{"formula": "rock-salt BaO", "sg": "Fm-3m", "case": "+4.5% shear strain between [001] and [110]", "xc": "r2SCAN meta-GGA", "remark": "without LO-TO splitting", "highest phonon wavenumber at q = 0 (without LO–TO splitting) [cm^-1]": 105, "measured": "unstrained BaO (Fm-3m): highest zone-centre phonon 146 cm⁻¹ (infrared TO mode)"}
{"formula": "Nb5Ag", "sg": "Cmmm", "case": "-3% uniaxial strain along [100]", "xc": "r2SCAN+D3(BJ)", "mean density of states in a window of roughly ±0.2 eV centred on EF [states/eV per atom]": 0.936, "E_strained − E_unstrained [meV/atom]": 7.711, "uniaxial stress (+ tensile, − compressive) [GPa]": -4.784}